Formula  Symmetry  System  Method  Result  experimental value
Co2 Ni2 Sn1 U1  #44  1/1 superlattice  DFT (PBEsol)  mass per unit volume 12.03 g cm⁻³; mean NN distance 2.543 angstrom; unit-cell parameter a 4.795 angstrom; length of lattice vector b 4.946 angstrom; cell parameter along the c axis 6.893 angstrom; avg. distance from Co to its 6 NNs 2.448 angstrom  -
Ba3STeSe  P2/m  1 + 1 superlattice  hybrid DFT (HSE06)  mass per unit volume 4.798 g cm⁻³; mean NN distance 3.310 angstrom; unit-cell parameter a 8.196 angstrom; length of lattice vector b 4.728 angstrom; cell parameter along the c axis 11.62 angstrom; conventional unit-cell parameter β 90.00 °  -
Bi1 Cd1 Sb1 Zn2  #156  3/3 superlattice  DFT (r2SCAN)  mass per unit volume 7.609 g cm⁻³; mean NN distance 2.817 angstrom; unit-cell parameter a 4.358 angstrom; cell parameter along the c axis 22.84 angstrom; avg. distance from Bi to its 7 NNs 2.961 angstrom; avg. distance from Sb to its 7 NNs 2.884 angstrom  -
Cd1 Mg1 S2  #122  -  hybrid DFT (HSE06)  mass per unit volume 3.472 g cm⁻³; mean NN distance 2.474 angstrom; unit-cell parameter a 5.766 angstrom; cell parameter along the c axis 11.56 angstrom; avg. distance from Cd to its 4 NNs 2.551 angstrom  -
Cl2 Cu2 I1 Rb1  #11  -  DFT (r2SCAN)  mass per unit volume 4.215 g cm⁻³; mean NN distance 2.566 angstrom; unit-cell parameter a 7.472 angstrom; length of lattice vector b 5.316 angstrom; cell parameter along the c axis 8.728 angstrom; conventional unit-cell parameter β 111.1 °  -
As2 Au2 Ba1 Sr1  #164  1/1 superlattice  DFT (r2SCAN)  mass per unit volume 8.143 g cm⁻³; mean NN distance 2.879 angstrom; unit-cell parameter a 4.530 angstrom; cell parameter along the c axis 8.822 angstrom; avg. distance from Sr to its 12 NNs 3.356 angstrom; avg. distance from Ba to its 12 NNs 3.488 angstrom  -
XA-type Fe2NiAl  -  -  DFT (PBEsol)  mass per unit volume 7.239 g cm⁻³; mean NN distance 2.450 angstrom; unit-cell parameter a 5.658 angstrom; avg. distance from Al to its 8 NNs 2.450 angstrom  a = 5.778 Å (inverse Heusler, Hg2CuTi type, XRD refinement)
4H-stannic selenide  -  -  HSE06+D3  mass per unit volume 5.704 g cm⁻³; mean NN distance 2.699 angstrom; unit-cell parameter a 3.812 angstrom; cell parameter along the c axis 12.80 angstrom; avg. distance from Se to its 3 NNs 2.699 angstrom  SnSe2 (trigonal, P-3m1): density = 6.01 g/cm³
Mo8 Nb1 Ta1  #85  2/2 superlattice  DFT (r2SCAN)  mass per unit volume 10.74 g cm⁻³; mean NN distance 2.739 angstrom; unit-cell parameter a 7.121 angstrom; cell parameter along the c axis 6.349 angstrom; avg. distance from Ta to its 8 NNs 2.775 angstrom; avg. distance from Nb to its 8 NNs 2.774 angstrom  -
Cu5 Ti1  #65  -  DFT (r2SCAN)  mass per unit volume 8.194 g cm⁻³; mean NN distance 2.538 angstrom; unit-cell parameter a 3.770 angstrom; length of lattice vector b 10.85 angstrom; cell parameter along the c axis 3.624 angstrom; avg. distance from Cu to its 12 NNs 2.593 angstrom  -
YSi3  Cmcm  -  DFT (r2SCAN)  mass per unit volume 3.774 g cm⁻³; mean NN distance 2.492 angstrom; unit-cell parameter a 3.858 angstrom; length of lattice vector b 21.01 angstrom; cell parameter along the c axis 3.759 angstrom; avg. distance from Si to its 2 NNs 2.465 angstrom  -
Nb5 Pd2 V5  #47  1/1 superlattice  DFT (r2SCAN)  mass per unit volume 8.235 g cm⁻³; mean NN distance 2.681 angstrom; unit-cell parameter a 4.428 angstrom; length of lattice vector b 4.513 angstrom; cell parameter along the c axis 9.404 angstrom; avg. distance from V to its 8 NNs 2.722 angstrom  -
Ba2 Ge4 In1 Pt2 Sn1  #99  2/2 superlattice  DFT (r2SCAN)  mass per unit volume 8.397 g cm⁻³; mean NN distance 2.771 angstrom; unit-cell parameter a 4.721 angstrom; cell parameter along the c axis 21.10 angstrom; avg. distance from Sn to its 5 NNs 2.816 angstrom; avg. distance from In to its 5 NNs 2.833 angstrom  -
Ge1 O4 Ti1  #4  2/2 superlattice  DFT (r2SCAN)  mass per unit volume 2.885 g cm⁻³; mean NN distance 1.764 angstrom; unit-cell parameter a 5.584 angstrom; length of lattice vector b 5.129 angstrom; cell parameter along the c axis 7.416 angstrom; conventional unit-cell parameter β 90.46 °  -
Au1 Cd1 Cu2 Sc4  #166  -  DFT (r2SCAN)  mass per unit volume 6.785 g cm⁻³; mean NN distance 2.850 angstrom; unit-cell parameter a 4.739 angstrom; cell parameter along the c axis 23.27 angstrom; avg. distance from Cu to its 14 NNs 3.102 angstrom  -
Fe1 Ru1 Ta4 V2  #123  1/1 superlattice  DFT (PBEsol)  mass per unit volume 13.68 g cm⁻³; mean NN distance 2.676 angstrom; unit-cell parameter a 3.092 angstrom; cell parameter along the c axis 12.48 angstrom; avg. distance from Fe to its 8 NNs 2.651 angstrom; avg. distance from Ru to its 8 NNs 2.718 angstrom  -
Al2 Cu4 Nb1 Ti1  #123  2/2 superlattice  DFT (r2SCAN)  mass per unit volume 6.809 g cm⁻³; mean NN distance 2.577 angstrom; unit-cell parameter a 2.842 angstrom; cell parameter along the c axis 27.10 angstrom; avg. distance from Ti to its 12 NNs 2.752 angstrom; avg. distance from Nb to its 12 NNs 2.794 angstrom  -
Ag2 Cu1 Ni1  #65  1/1 superlattice  DFT (PBEsol)  mass per unit volume 10.23 g cm⁻³; mean NN distance 2.546 angstrom; unit-cell parameter a 5.654 angstrom; length of lattice vector b 14.04 angstrom; cell parameter along the c axis 2.765 angstrom; avg. distance from Cu to its 11 NNs 2.571 angstrom  -
Ag1 Au1 Ba2 F2 O4 Sr2  #8  2/2 superlattice  hybrid DFT (HSE06)  mass per unit volume 5.628 g cm⁻³; mean NN distance 2.294 angstrom; unit-cell parameter a 17.90 angstrom; length of lattice vector b 4.051 angstrom; cell parameter along the c axis 7.033 angstrom; conventional unit-cell parameter β 97.65 °  -
Ga2 In1 P2 Sb1  #44  -  DFT (r2SCAN)  mass per unit volume 4.940 g cm⁻³; mean NN distance 2.444 angstrom; unit-cell parameter a 4.079 angstrom; length of lattice vector b 12.41 angstrom; cell parameter along the c axis 5.817 angstrom; avg. distance from P to its 4 NNs 2.443 angstrom  -
Fe4 Ge1 Si1 Ti2  #123  1/1 superlattice  hybrid DFT (HSE06)  mass per unit volume 7.659 g cm⁻³; mean NN distance 2.447 angstrom; unit-cell parameter a 4.006 angstrom; cell parameter along the c axis 5.672 angstrom; avg. distance from Ge to its 8 NNs 2.468 angstrom; avg. distance from Si to its 8 NNs 2.440 angstrom  -
C1 Ge2 Si2 Sn1  #6  1/1 superlattice  DFT (r2SCAN)  mass per unit volume 4.786 g cm⁻³; mean NN distance 2.165 angstrom; unit-cell parameter a 5.395 angstrom; length of lattice vector b 3.734 angstrom; cell parameter along the c axis 11.44 angstrom; conventional unit-cell parameter β 90.55 °  -
SnSeS  P3m1  3 + 3 superlattice  HSE06+D3  mass per unit volume 5.091 g cm⁻³; mean NN distance 2.623 angstrom; unit-cell parameter a 3.730 angstrom; cell parameter along the c axis 18.66 angstrom; avg. distance from Se to its 3 NNs 2.675 angstrom; avg. distance from S to its 3 NNs 2.581 angstrom  -
Nb1 Te4 V1  #164  2/2 superlattice  rev-vdW-DF2  mass per unit volume 7.071 g cm⁻³; mean NN distance 2.751 angstrom; unit-cell parameter a 3.647 angstrom; cell parameter along the c axis 26.68 angstrom; avg. distance from Nb to its 6 NNs 2.802 angstrom; avg. distance from V to its 6 NNs 2.700 angstrom  -